DFT results

Calculations on CuTa2O6 in Imm2, orthorhombic with DFT-r2SCAN (remark: doubtful) yield a hole mass (harmonic mean over directions) of 3.087 m_e.

Calculations on the (010) surface of Y3GaSe2 in Immm (11.5 Å film) with HSEsol yield a density of states within about 0.2 eV of the Fermi level of 0.227 states/eV per atom.

Calculations on the (100) CsRbBi2S4 surface in C2, monoclinic (11.8 Å thin film) with mBEEF (remark: doubtful: it includes the strain energy of another functional's geometry) yield a surface energy of 0.26 J/m2.

With DFT-HSE06, we obtain for the (001) SrH4N2 surface in I41/amd, tetragonal (10.9 Å thin film) a distance between the film's outermost nuclei of 9.364 Å and a shortest distance between two atoms of 1.020 Å.

Calculations on Li2NiCu9 in P-3m1, trigonal with DFT-PBEsol yield a formation energy of -0.01 eV/atom.

With r2SCAN+SOC, we obtain for Cd_{Ga} in ScGaAl in P-6m2, hexagonal (site fraction 1/12) (remark: doubtful: it includes the strain energy of another functional's geometry) a substitution energy of 0.66 eV.

Calculations on Al2Se2S3 in C2/m, monoclinic with HSE06+D3(BJ) yield an electron effective mass of 0.28 m_e.

Calculations on Y4TeSSe4 in Cm, monoclinic with DFT-PBEsol (remark: doubtful: two programs disagree under PBEsol) yield a hole mass (harmonic mean over directions) of 0.504 m_e.

With DFT-HSE06, we obtain for InN in P42/mnm, tetragonal a volume of 16.2 Å³/atom. In the lab, InN (P63mc) shows a volume of 15.39 Å³/atom (diffraction).

With DFT-r2SCAN, we obtain for Ni2AgIn2 in P-3m1, trigonal a formation energy of -0.03 eV/atom.

With DFT-HSE06, we obtain for the (010) RbHS surface in P21/m, monoclinic (20.2 Å thin film) a distance between the film's outermost nuclei of 19.14 Å and a shortest distance between two atoms of 1.343 Å.

With DFT (LDA), we obtain for the (110) thortveitite-type Sc2Ge2O7 surface (5.1 Å thin film) an ionization potential of 7.42 eV.